Zr2Ta3Nb3O12 (space group No. 1) by r2SCAN+D3(BJ)-ATM (remark: doubtful) -> CBM effective mass 2.57 m0
NbWMo2 (space group No. 44) by DFT (LDA) -> electronic DOS in a window of about ±0.2 eV centered on the Fermi energy 0.477 states/eV per atom, average v_F 7.282 10⁵ m/s
Gd3GaC (space group No. 221) by PBEsol+U -> atomic volume 23.1 Å^3/atom
TaInS2 (space group No. 187), uniaxially strained by +2.4% along [0001] by DFT-PBEsol -> atomic volume 20.7 Å^3/atom
α-elemental tin (space group No. 227) by SOGGA -> electronic DOS in a window of about ±0.4 eV centered on the Fermi energy 0.082 states/eV per atom
chalcopyrite CuBS2 by DFT (r2SCAN) -> density ρ 4.089 g/cc, mean nearest-neighbor separation 2.027 Å, cell parameter a 4.987 Å, unit cell dimension c 9.043 Å, ⟨d_NN⟩ (B site, 4-fold coordination) 1.949 Å; vs expt.: a = 5.044, c = 8.947 Å (powder X-ray diffraction)
MgCd3SeTe2S (space group No. 6) by DFT-PBEsol -> lowest zone-center optical phonon frequency (negative if imaginary) 27.39 cm-1
Pb2Cd2S3Se (space group No. 166), +1.2% shear deformation between [1-100] and [0001] by LAK -> computed minimum direct band gap 1.645 eV
AlPS2Se2 (space group No. 1) by MN12-SX -> computed minimum direct band gap 3.232 eV
HgPb3STe3 (space group No. 160) by DFT (LDA) -> CBM effective mass 0.39 m0
Rb2NbSeCl5 (space group No. 107) by hybrid DFT (HSE06) -> computed minimum direct band gap 2.612 eV
Ba3CaBe2N4 (space group Amm2) by DFT-PBEsol (remark: doubtful: the cell and its end members may not have kept one structure) -> mixing energy relative to Ba2BeN2 and Ca2BeN2 in the I4/mmm structure 61.91 meV/atom
Pb3SrNb2O9 (space group No. 164) by AM05 -> CBM effective mass 0.51 m0
Cu2GeSSe2 (space group No. 36), +2.4% isotropic strain within the (010) plane by mBJ -> computed E_gap 0.33 eV
Fe3GaSi2 (space group No. 191) by BEEF-vdW -> formation energy -0.27 eV per atom
tetragonal tin(II) oxide, uniaxially strained by -1% along [110] by DFT (r2SCAN) -> electronic DOS in a window of about ±0.2 eV centered on the Fermi energy 0.031 states/eV per atom
Ti2RhPtAl2 (space group No. 187) by DFT-PBEsol -> bulk modulus B_0 173 GPa
NiSnTe2 (space group No. 166) by MACE-MPA-0 (machine-learned potential) -> elastic modulus C44 46.59 GPa, polycrystalline Poisson's ratio ν (Hill average) 0.303, polycrystalline longitudinal sound velocity 3.578 km s⁻¹, polycrystalline transverse sound velocity 1.902 km s⁻¹, Debye temperature (elastic) 218.5 K
BaCaZr2O6 (space group No. 44) by DFT (r2SCAN) -> atomic volume 14.0 Å^3/atom
TiFeIrIn (space group F-43m) by DFT (LDA) -> computed E_gap 0.00 eV
HfCo2In (space group No. 225) by optB86b-vdW -> lowest zone-center optical phonon frequency (negative if imaginary) 166.4 cm-1
K3SeH (space group No. 221) by PET-OMAD-S (machine-learned potential) -> atomic volume 26.4 Å^3/atom
CsCuS (space group Cmcm), +1.2% uniaxial strain along [010] by DFT-PBEsol -> static k value 8.2
InGa2BAs3P (space group Cm) by HSEsol+SOC -> atomic volume 20.5 Å^3/atom